DFT results

Ti4In2C (#141) by r2SCAN → calculated bandgap 0.00 eV
gadolinium ditelluride (#129) by HSE06 → calculated bandgap 0.00 eV
Na4SnO3 (#9) by HSE06 → calculated bandgap 2.62 eV
Rb2As3 (#69) by HSE06 → calculated bandgap 0.94 eV
double perovskite Ca2FeIrO6 by r2SCANh → calculated bandgap 1.05 eV
Zr5AgSn3 (#193) by r2SCAN → calculated bandgap 0.00 eV
CuAlGeSe4 (#82) by HSE06 → calculated bandgap 2.02 eV [expt.: CuAlGeSe4 (tetragonal): band gap 2.34 eV]
LuWO4 (P-1) by r2SCAN+U → calculated bandgap 1.59 eV
MnGa2Se4 (I-4) by HSE06 → calculated bandgap 2.74 eV [expt.: band gap 2.67 eV (defective chalcopyrite, single crystal, 0 K, temperature-dependent optical absorption)]
SrRhZn3 (#129) by r2SCAN → calculated bandgap 0.00 eV
BaSrAl4O8 (#44) by HSE06 → calculated bandgap 6.13 eV
Sr5P2O2 (#123) by HSE06 → calculated bandgap 1.79 eV
MgZn2-type ScRe2 by r2SCAN → calculated bandgap 0.00 eV [expt.: band gap 0 eV (MgZn2 type, a metal, no gap)]
phase Egg (AlSiO3(OH)) by HSE06 → calculated bandgap 8.09 eV
CaZn2O3 (#44) by r2SCAN → calculated bandgap 2.07 eV
Y3In5O12 (#230) by DD-r2SCANH with spin-orbit coupling → calculated bandgap 4.42 eV